formula  symmetry  system  functional  remark  result  expt.
cubic Cu2O  Pn-3m  -  rigid-ion Morse (force field)  -  atomic volume 13.0 A^3/atom  volume 12.97 Å³/atom (diffraction)
Hf6Co16Si7  Fm-3m  -  GGA-PBE  -  ΔEf -0.69 eV atom⁻¹  -
tetragonal ordered Ba0.5Sr0.5TiO3  P4/mmm  ordered P4/mmm structure with 67% unlike-atom pairs  DFT-LDA  -  computed bandgap 1.76 eV  Ba0.5Sr0.5TiO3 (alloy, Pm-3m): optical gap 3.96 eV (film)
tetragonal InBi  P4/nmm  under biaxial strain of +0.5% in the (001) plane  DFT-LDA  -  N(E) within ~0.2 eV of EF 0.282 states/eV per atom  -
In3As2Sb  P2/m  -  PET-MAD-S 1.6 (machine-learned potential)  without LO-TO splitting  ω_max(Γ) 162 cm-1  -
hexagonal Li2InSi  P63/mmc  pressurized to 2 GPa  GGA-PBE  doubtful  N(E) within ~0.2 eV of EF 0.464 states/eV per atom  -
monoclinic Sn3Ge2Si  Cm  -  GGA-PBEsol  -  atomic volume 27.9 A^3/atom  -
orthorhombic Pb2TiSnO6  Pmm2  under biaxial strain of +1% in the (100) plane  MACE-MPA-0 (machine-learned potential)  -  atomic volume 13.9 A^3/atom  -